{"compound": "Y₈GeP₃Te₄", "space_group": "R3̄m, rhombohedral", "method": "r2SCAN+rVV10", "interband part of Im ε(ω) at a photon energy of 3 eV": 8.3, "interband part of Im ε(ω) at a photon energy of 5 eV": 10}
{"compound": "Li3CuZr2S6", "space_group": "C2/m", "method": "r²SCAN", "electron effective mass along the b axis [mₑ]": 0.50, "electron mass 4° off the [101] direction [mₑ]": 0.65, "electron mass 3° off the [101̄] direction [mₑ]": 3.1}
{"compound": "PbTiSbO₆", "space_group": "P3̄1c, trigonal", "method": "HSE", "calculated band-gap energy (incl. SOC) [eV]": 0.00}
{"compound": "YSc₂MgO", "space_group": "P4/mmm, tetragonal", "method": "r²SCAN", "ratio of absorption cross-section to particle volume for a small sphere suspended in water at wavelengths of 400 to 700 nm [μm²/μm³]": 20, "ratio of absorption cross-section to particle volume for a small sphere suspended in water at wavelengths of 700 to 1350 nm [μm²/μm³]": 5.9}
{"compound": "rubidium tetrachloropalladate", "space_group": "P4/mmm, tetragonal", "method": "r2SCAN+rVV10", "electron effective mass [mₑ]": 1.30}
{"compound": "Mg₆VH₁₆", "space_group": "Fm3̄m, cubic", "method": "r²SCAN", "electronic density of states at the Fermi level N(EF) [per eV per atom]": 0.050}
{"compound": "ZrCo3As2", "space_group": "C2/m", "method": "r²SCAN", "magnetisation μ0M [T]": 0.12, "spin polarization of the density of states at the Fermi level [%]": 27}
{"compound": "V₁₀Ge₆N", "space_group": "P3̄1m, trigonal", "method": "r²SCAN", "closest V–N contact distance [angstrom]": 2.05, "distance between nearest vanadium atoms [angstrom]": 2.45, "closest V–Ge contact distance [angstrom]": 2.53}
{"compound": "Ca2AuIn", "space_group": "P4/mmm", "method": "r²SCAN", "unscreened Drude plasma energy [eV]": 5.64, "minimum Drude plasma frequency over polarization directions [eV]": 4.84, "lowest plasmon excitation energy [eV]": 10.67, "−Re(ε)/Im(ε) at a wavelength of 633 nm": 1.2, "solar absorptance at zero transmittance [%]": 30, "T_vis of a 10 nm film [%]": 49}
{"compound": "MgHPO3·6H2O", "space_group": "R3", "method": "r2SCAN+rVV10", "cell volume per atom [Å³ per atom]": 8.3, "experimental value": "volume = 8.53 Å³/atom (108 K, diffraction)"}
{"compound": "Ni₅Pt₂GaSi₂", "space_group": "P4/mbm, tetragonal", "method": "r²SCAN", "electronic density of states at the Fermi level N(EF) [per eV per atom]": 0.42}
{"compound": "La₂YInO₆", "space_group": "P2₁/c, monoclinic", "method": "r2SCAN shifted to the HSE06 gap", "long-wavelength limit of the optical refractive index n∞": 2.00, "electronic dielectric constant": 4.02, "n(589 nm)": 2.04, "zero-frequency electronic birefringence Δn(0)": 0.044, "optical birefringence at 589 nm": 0.046, "νd": 40}
{"compound": "C₇H₇BrN₂O", "space_group": "P1̄, triclinic", "method": "r2SCAN+rVV10", "effective mass of holes in a direction inclined at 23° to [11̄1] [mₑ]": 3.6, "effective mass of holes in a direction inclined at 14° to [111̄] [mₑ]": 15}
{"compound": "Y₃MgIr₈", "space_group": "R3m, rhombohedral", "method": "r²SCAN", "unscreened Drude plasma energy [eV]": 2.80, "minimum Drude plasma frequency over polarization directions [eV]": 2.66, "lowest plasmon excitation energy [eV]": 14.65, "−Re(ε)/Im(ε) at a wavelength of 633 nm": 0.31, "solar absorptance at zero transmittance [%]": 33, "T_vis of a 10 nm film [%]": 12}
{"compound": "RaPbBr₄", "space_group": "P4/mmm, tetragonal", "method": "r2SCAN+rVV10", "E(VB) − E(VB−1) [eV]": 0.00}
{"compound": "Cs₃NdNb₂O₈", "space_group": "P3̄m1, trigonal", "method": "HSE", "remark": "4f levels left out", "calculated band gap [eV]": 5.83}